Simulation summary

Crystal; Symmetry; System; Functional; Remark; Result; observed
WMoO₆; P4cc; -; DFT-LDA; -; wavenumber of the lowest-lying optical phonon at the Brillouin zone centre (negative if imaginary) -103.8 cm^-1; -
MnFeCoNi₅; P4/mmm; on the lattice of MnFePtNi5; DFT (PBEsol); doubtful; magnetization M 0.74 μB/atom; -
1T-hafnium disulfide; -; +1.5% biaxial strain in the (0001) plane; HSE06@PBE; -; theoretical energy band gap 1.85 eV; unstrained HfS2 (1T, CdI2-type, P-3m1): band gap 1.99 eV (300 K, optical absorption)
HfTiO4; P-4m2; on the lattice of HfZrO4; DFT (PBE); without LO-TO splitting; top zone-centre optical mode 610 cm^-1; -
Hf2CSe2; I4/mmm; -; r²SCAN+D3(BJ); doubtful; D(E) averaged from about 0.2 eV below to about 0.2 eV above E_F 0.061 states/eV per atom; -
Mg₄SnSeTe₄; R3m; -; PET-OMAD-S (machine-learned potential); -; wavenumber of the lowest-lying optical phonon at the Brillouin zone centre (negative if imaginary) 43.54 cm^-1; -
ZrMoMn₂Ru₄; R3̄m; +1.5% biaxial strain in the (0001) plane; r2SCAN meta-GGA; -; magnetization M 1.04 μB/atom; -
CsCl-type ruthenium monosilicide; -; -; DFT-LDA; -; compression modulus 287 GPa; -
InAl5Sb6; P31m; +2.4% biaxial strain in the (10-10) plane; DFT (PBE); -; "m_h* (harmonic average over directions) 0.113 m₀; ΔE vs. the undeformed cell 10.76 meV/atom; average in-plane normal stress (+ tensile, − compressive) 2.256 GPa"; -
Hf₃TiN₄; Imm2; -; DFT (PBE); doubtful: it includes the strain energy of another functional's geometry; E_f -1.84 eV atom⁻¹; -
Si₅C₄Ge; P3m1; -; r²SCAN+rVV10; -; D(E) averaged from about 0.2 eV below to about 0.2 eV above E_F 0.163 states/eV per atom; -
MgGe₂PbO₅; P3m1; at 2 GPa; rVV10; -; "cell parameter a 3.358 angstrom; unit-cell parameter c 13.24 angstrom; calculated density 5.868 g/cc; nearest-neighbor distance averaged over all atoms 2.119 angstrom; minimum first-shell distance around Mg 1.939 angstrom; longest Mg–neighbour distance in the first coordination sphere 1.939 angstrom"; -
ScPb2TaO6; Pmm2; -; DFT (PBE); -; CBM effective mass 0.32 m₀; -
B2 PdIn; -; +3% biaxial strain in the (001) plane; DFT (PBE); -; "D(E) averaged from about 0.2 eV below to about 0.2 eV above E_F 0.398 states/eV per atom; ΔE vs. the undeformed cell 8.567 meV/atom; average in-plane normal stress (+ tensile, − compressive) 2.497 GPa"; -
NbZn₃; Pm3̄m; on the lattice of VZn3; SevenNet-0 (machine-learned potential); -; "polycrystalline longitudinal elastic wave velocity v_l 5.577 km/s; transverse wave speed c_T in a polycrystalline solid 2.544 km/s; θ_D from elastic constants 353.5 K"; -
TaNb₅N₆; Cm; +3% biaxial strain in the (001) plane, other dimensions held; DFT (PBE); -; "nearest-neighbor distance averaged over all atoms 2.225 angstrom; minimum first-shell distance around Ta 2.203 angstrom; longest Ta–neighbour distance in the first coordination sphere 2.268 angstrom"; -